Measurements on LaZn2 (Imma) find a volume of 23.00 Å³/atom (diffraction).
Task: estimate the r²SCAN result for LaZn₂ [Imma].
Answer: atomic volume 22.1 Å³/atom

Task: estimate the r²SCAN result for KLi2AlF6 [C2/m].
Answer: atomic volume 13.2 Å³/atom

Task: estimate the PBE result for YNi₂ [P6/mmm].
Answer: incompressibility 104 GPa

Q: What does r²SCAN give for MgMnCoNi [F-43m]?
A: The atomic volume is 12.6 Å³/atom.

Q: What does r²SCAN give for Ba2Sr2Mn2Fe2O9 [P4/mmm]?
A: The atomic volume is 13.8 Å³/atom.

Task: estimate the r²SCAN+U result for TlPdCrF6 [Pmmm].
Answer: ΔHf -2.22 eV atom⁻¹

As measured, SrCu2O2 (I41/amd) has a band gap of 3.2 eV (p-type).
Q: What does r²SCANh give for SrCu₂O₂ [I4₁/amd]?
A: The calculated energy gap is 2.91 eV.

Task: estimate the r²SCAN+rVV10 result for CsBr2 [I4/mmm].
Answer: density 3.82 g/cm3, decomposition energy (negative if stable) 30 meV atom⁻¹ and cohesion energy 2.64 eV atom⁻¹

Q: What does G0W0 from r²SCAN, before the exciton give for rubidium stannate (Rb₂SnO₃) [Cmcm]?
A: The calculated G₀W₀ quasiparticle gap (excitonic effects neglected) is 4.89 eV.

Task: estimate the r²SCAN+rVV10 result for La₃SnSe₃ [P4/nmm].
Answer: magnetization M 0.00 μ_B/atom

Q: What does r²SCAN give for YNiZn₄ [P-6m2]?
A: The modulus of rigidity (G) is 53.6 GPa and the Young's modulus (Y) is 137 GPa.

Task: estimate the DD-r²SCANH with spin-orbit coupling result for SrBi₂O₆ [P-31m].
Answer: smallest vertical gap relative to the band gap Eg, both from DD-r2SCANH 0.11 eV